First-principles data

MnFeGe₂ (space group #191), (0001) in-plane biaxial strain of +0.5% by LDA -> volume 14 Å³ per atom
GeSb₂S₂Te₂, 2D sheet, in-plane ε_xx = ε_yy = +1.6% by LDA (remark: doubtful) -> ionization potential 6.5 eV
Sc₂PbS₄ (space group #62) by r²SCANh -> theoretical band gap 2.6 eV
Zn5S3Se2 (space group R3m), +4.5% shear strain between [11-20] and [1-100] by PBE0 -> theoretical smallest direct gap 3.186 eV
HfPtS₄ (space group #10), (100) in-plane biaxial strain of -1.5% by rev-vdW-DF2 -> theoretical band gap 0.7 eV
ZnSiN2 (space group R-3m) by PBEsol -> mean electron effective mass 0.43 electron masses
Sr₂PbSnO₆ (space group #225) by r2SCAN -> lattice constant a 8.300 Å, density 6.937 g/cm³, mean distance to the nearest neighbour 2.220 Å
PdCuSnBi (space group Pmm2) by PET-OMat-S (machine-learned potential) -> volume 21 Å³ per atom
B2 RuAl by PBE -> density of states within about 0.2 eV of the Fermi level 0.820 states/eV per atom, mean Fermi velocity 5.409 10⁵ m/s
NaH₆TeO₆F (space group #146), -1.6% axial strain in the [0001] direction by PBE -> mean electron effective mass 0.74 electron masses
VPtS2Se2 (space group Pm) by PBE (remark: doubtful) -> density of states within about 0.2 eV of the Fermi level 0.230 states/eV per atom, spin polarisation near the Fermi level 58.59 %
MgZn₂O₃ (space group #156), ordering with P3m1 symmetry, 17% of pairs unlike by PBEsol -> theoretical smallest direct gap 1.139 eV [observed: MgZn2O3 (alloy, P63mc): band gap = 3.99 eV (film, optical transmission)]
Mo2SeTe3, sheet, +0.5% uniaxial strain in its plane, at right angles to a shortest lattice vector by r2SCAN (remark: doubtful) -> electron affinity 3.6 eV
GaAs, (001) plane strained biaxially by -3%, remaining dimensions unchanged by bond-order (force field) -> lowest optical phonon at the zone centre (negative if imaginary) 326.0 cm⁻¹
thiospinel CuIr₂S₄ (space group #227), (001) in-plane biaxial strain of -4.5% by PBE -> energy relative to the unstrained cell 41.70 meV/atom, mean in-plane stress, positive in tension -8.730 GPa
MgHfSi₂O₇ (space group #5) by r²SCAN+D3(BJ)-ATM -> theoretical band gap 5.5 eV